At the r2SCAN+SOC level, a neutral tantalum vacancy defect in TaAu5 [P4/mmm] (24-atom cell) shows a D(E) averaged from about 0.4 eV below to about 0.4 eV above EF of 0.428 states/eV per atom. According to vdW-DF-cx, Ti2FeIr2PdZnGa [I2_12_12_1] has a D(E) averaged from about 0.4 eV below to about 0.4 eV above EF of 0.382 states/eV per atom, a spin polarisation in the vicinity of the Fermi level of 7.82 % and a maximum local spin moment of 0.497 μ_B. At the HSE06 level, the (110) surface of Tl2Se5 [C2/m] (12.3 Å film) shows a computed band gap Eg of 1.49 eV. At the SOGGA level, the (110) surface of RhPt4 [I4/m] (8.7 Å film) shows a WF of 5.33 eV. According to PBEsol, the (100) surface of AgVF6 [C2/m] (3.9 Å film) has a computed band gap Eg of 1.00 eV. According to MVS, a thin (11-20)-oriented layer of Gd2O3 (about 7 Å thick) has a total magnetic moment per atom of 2.80 μ_B/atom. According to PBEsol, TaMoN2 [P-3m1] has a D(E) averaged from about 0.2 eV below to about 0.2 eV above EF of 0.383 states/eV per atom, a Fermi velocity averaged over the Fermi surface of 6.279 10⁵ m/s, a Voigt–Reuss–Hill shear modulus of 229.5 GPa, a Young's modulus E in the Hill approximation of 569.3 GPa, an elastic stiffness c11 of 582.9 GPa and an elastic stiffness c12 of 245.6 GPa. At the vdW-DF3-opt1 level, the (100) surface of BaSc2As2 [I4/mmm] (8.8 Å film) shows a WF of 3.60 eV. According to PBEsol, RbAgF3 [I4/mcm] has a cell parameter a of 6.147 Å and a unit cell dimension c of 8.675 Å. In experiments on it, a = 6.339, c = 8.437 Å (tetragonal distorted perovskite, 300 K, powder XRD). According to LDA, Ag2GeS2Se [Cmc2_1] has a computed smallest valence-to-conduction band gap at the same k-point of 0.315 eV. According to r2SCAN+SOC, the (010) surface of Sr2Cu [Pnma] (8.6 Å film) has a D(E) averaged from about 0.2 eV below to about 0.2 eV above EF of 0.831 states/eV per atom. According to r2SCAN+rVV10, the (110) surface of V3W6Cr2 [C2/m] (4.2 Å film) has a D(E) averaged from about 0.2 eV below to about 0.2 eV above EF of 1.152 states/eV per atom. According to r2SCAN, Li substituting for Ga (site 1 of 2) in MgGa3 [I4/mmm] (16.7% Li) has a cell parameter a of 4.087 Å, a unit cell dimension c of 8.336 Å, a mean dopant-site bond length (CN = 12) of 2.901 Å and a ΔV_atom/V_atom of -2.406 %. According to HSE06, a neutral selenium vacancy defect (site 1 of 3) in Sc6BSe5 [C2/m] (36-atom cell, from the pure elements) (remark: doubtful: it includes the strain energy of another functional's geometry) has a ΔEf of 4.25 eV. According to HSE06, orthorhombic PbZrO3 has a cell parameter a of 5.918 Å, a lattice constant b of 11.79 Å and a unit cell dimension c of 8.211 Å. In the lab, it shows a = 5.884, b = 11.787, c = 8.231 Å (100 K, diffraction, on the paper's own axes). According to r2SCAN, a neutral magnesium vacancy defect in LiMgBN2 [I-4m2] (45-atom cell) has a net spin magnetic moment per cell of 2 μ_B and a maximum local spin moment of 0.152 μ_B. According to MACE-MPA-0 (machine-learned potential), the (110) surface of RhNiCu4 [P4/mmm] (7.3 Å film) has a surface energy per unit area of 1.63 J m-2. According to vdW-DF-C09, a scandium substitutional on gallium (site 2 of 2) in gamma-GaSe (1 in 14) has a computed maximum bandgap in the neighbourhood of the Fermi energy of 0.924 eV and a computed occupied-unoccupied gap of 0.924 eV. In experiments on undoped GaSe (R3m), the band gap is 2.1 eV (Photoluminescence). At the MS1 level, a cadmium substitutional on ruthenium in Ru3Sn7 [Im-3m] (1 in 12) shows a computed occupied-unoccupied gap of 0.000 eV. At the HSE12s level, the (010) surface of Cu6Zn5Al [Cmmm] (6.3 Å film) (remark: doubtful) shows a D(E) averaged from about 0.2 eV below to about 0.2 eV above EF of 0.440 states/eV per atom. At the evGW0@r2SCAN level, the (110) surface of rock-salt LiI (4.2 Å film) (remark: doubtful) shows a computed smallest valence-to-conduction band gap at the same k-point of 7.194 eV. In experiments on bulk LiI (Fm-3m), the band gap is 6.0 eV. At the BEEF-vdW level, a neutral titanium vacancy defect in TiCuAl6 [Cmmm] (32-atom cell, from the pure elements) (remark: doubtful: it includes the strain energy of another functional's geometry) shows a ΔEf of 2.43 eV. According to M08-SO, wurtz-stannite MgCu2SiSe4 has a computed maximum bandgap in the neighbourhood of the Fermi energy of 4.289 eV and a computed occupied-unoccupied gap of 4.289 eV. According to rev-vdW-DF2, TaNbS4 [Pm] has a volume per atom of 19.4 A^3/atom. According to LDA, La5CSe4 [I4] has a D(E) averaged from about 0.4 eV below to about 0.4 eV above EF of 0.429 states/eV per atom. At the r2SCAN level, Zr substituting for Co in L10 CoPt [P4/mmm] (1 in 16) shows a D(E) averaged from about 0.4 eV below to about 0.4 eV above EF of 0.777 states/eV per atom, a spin polarisation in the vicinity of the Fermi level of -61.55 %, a net spin magnetic moment per cell of 35.71 μ_B and a maximum local spin moment of 2.225 μ_B. According to r2SCAN, a thin (110)-oriented layer of CdO (about 11 Å thick) has an E_vac − E_CBM of 4.48 eV. According to r2SCAN+SOC, Ca2Ni3As4 [P4mm] has a D(E) averaged from about 0.4 eV below to about 0.4 eV above EF of 0.521 states/eV per atom. At the r2SCAN level, the (010) surface of PdAg5 [Cmmm] (12.0 Å film) shows a WF of 4.30 eV. According to r2SCAN, Li2CaAg2As2 [R-3m] has a cell parameter a of 4.447 Å, a unit cell dimension c of 23.05 Å, a mass per unit volume of 5.294 g/cm^3, a mean distance to the closest neighbouring atom of 2.687 Å and a minimum interatomic distance of 2.601 Å. According to HSE06, BaNi3Zn2 [P6/mmm] has a D(E) averaged from about 0.4 eV below to about 0.4 eV above EF of 0.309 states/eV per atom. According to HSE06, CuAu-ordered CuInS2 has a computed maximum bandgap in the neighbourhood of the Fermi energy of 1.211 eV and a computed occupied-unoccupied gap of 1.211 eV. Experimentally, CuInS2 (chalcopyrite, I-42d) has a band gap of 1.5 eV.